| Crystal | Space group | System | Method | Remark | Result | measured |
|---|---|---|---|---|---|---|
| ordered In0.375Al0.625P | P3m1 | - | r2SCAN | - | conduction-band effective mass 0.37 m_0 | - |
| 8H-silicon carbide | P63mc | +1.6% [1-100] uniaxial strain, lateral dimensions fixed | PBE | - | theoretical lowest direct bandgap 2.814 eV | unstrained SiC (3C, F-43m): smallest direct gap 6.0 eV (298 K) |
| ordered AlP0.5As0.5 | P3m1 | - | r2SCAN | - | static dielectric constant κ 9.9 | - |
| SnPbBa2O6 | P4/mmm | -1% (001) biaxial strain | SevenNet-l3i5 (machine-learned potential) | - | atomic volume 15.4 Å³ per atom | - |
| BiTaO4 | Pbcn | - | PET-OMat-S (machine-learned potential) | - | atomic volume 14.6 Å³ per atom | BiTaO4 (Pnna): volume 13.72 Å³/atom (diffraction) |
| Ni2WTi | P4/mmm | - | WC | doubtful | largest atomic spin magnetic moment 0.010 μ_B | - |
| ordered Sn0.25Si0.25Ge0.5 | R3m | - | LAK | - | atomic volume 26.2 Å³ per atom | - |
| GaPb2SbO6 | P4/mmm | [110] axis strained uniaxially by +0.75% | SevenNet-l3i5 (machine-learned potential) | - | atomic volume 13.0 Å³ per atom | - |